First-principles data

Ti3HfO8 (space group Cmmm, no. 65), (100) in-plane biaxial strain of -1.5% by r2SCAN => volume 11 Å³ per atom
TiTe2 (space group P6_3/mmc, no. 194) by rev-vdW-DF2 => elastic constant C44 6.04 GPa, Poisson's ratio (Hill average) 0.318
GeAs2S2Te2 (space group Imm2, no. 44) by r2SCAN => volume 25 Å³ per atom
L12 Ni3Pt (space group Pm-3m, no. 221), at the lattice parameters of PtCu3 by PBE (remark: doubtful) => density of states within about 0.2 eV of the Fermi level 1.695 states/eV per atom, mean Fermi velocity 2.235 10⁵ m/s
cubic TiPbO3 (space group Pm-3m, no. 221) by HSE06 => theoretical band gap 2.5 eV
Ni7Pt2Fe2Mn (space group Pmmm, no. 47) by PBEsol => density of states within about 0.4 eV of the Fermi level 0.851 states/eV per atom, spin polarisation near the Fermi level -35.52 %, largest spin moment on one atom 3.443 μB
TiZrS4 (space group I-4m2, no. 119), (110) in-plane biaxial strain of +2% by PBE (remark: doubtful) => density of states within about 0.2 eV of the Fermi level 0.082 states/eV per atom
MoS2, sheet, -1.6% uniaxial strain in its plane, at right angles to a shortest lattice vector by LDA => theoretical smallest direct gap 1.947 eV
MoO3, atomically thin sheet, both in-plane lattice constants changed by +1.6% by HSE06 => theoretical smallest direct gap 4.382 eV
Al3GaInN5 (space group R3m, no. 160) by r2SCAN => hole mass (harmonic mean over directions) 0.719 m_e
CdSnSSe, atomically thin sheet by HSE06 => theoretical band gap 1.0 eV
Ca3SiO (space group Imma, no. 74) by B3LYP => theoretical band gap 1.0 eV [experimental value: band gap 0.87 eV (powder, diffuse reflectance)]
Fe4Sr4O11 (space group Cmmm, no. 65) by MACE-MPA-0 (machine-learned potential) => volume 13 Å³ per atom [experimental value: volume 12.17 Å³/atom (diffraction)]
Sn2CaBaO6 (space group P4mm, no. 99) by MACE-MPA-0 (machine-learned potential) => volume 14 Å³ per atom
VSmC2 (space group P6_3/mmc, no. 194) by PBE => lattice constant a 3.413 Å, lattice constant c 10.14 Å
W2SeTe3, atomically thin sheet by r2SCAN (remark: doubtful) => ionization potential 5.0 eV